Simulation summary

Within AM05, In (I4/mmm) (+1% biaxial strain in the (001) plane) is found to have an average DOS within approximately ±0.2 eV of the Fermi level of 0.451 states/eV per atom, an average Fermi velocity of 15.21 10⁵ m/s, an orientationally averaged unscreened plasma frequency of 10.59 eV, an unscreened plasma energy in the basal plane of 10.70 eV, a c-axis Drude plasma frequency of 10.36 eV and a direction-averaged resistivity scaling figure of merit (ρ0λ) of 7.172 10⁻¹⁶ Ω m². In the lab, unstrained In (I4/mmm) shows a plasma energy of 10.9 eV (unrestricted Drude plus two-Lorentz fit).